HSE03 gives Sn2Ge4SiC (Fmm2) (remark: without LO-TO splitting) a maximum zone-center phonon frequency (no LO-TO splitting) of 567 cm^-1. PBEsol+SOC gives Cs3ClBr2 (P-3m1) a frequency of the lowest Γ-point optical mode (negative values denote imaginary frequencies) of 38.14 cm^-1. HSE06+BSE predicts that GaAlY2O6 (P21/c) has a n at 589 nm including e–h interaction of 2.059. In experiments on unstrained RuBaO3 (9-layer polytype, R-3m), the highest zone-centre phonon is 625 cm⁻¹ (single crystal, 300 K, Raman scattering). DFT (r2SCAN) predicts that nine-layer rhombohedral RuBaO3 (strained +5.4% in shear between [1-100] and [11-20]) (remark: without LO-TO splitting) has a maximum zone-center phonon frequency (no LO-TO splitting) of 677 cm^-1.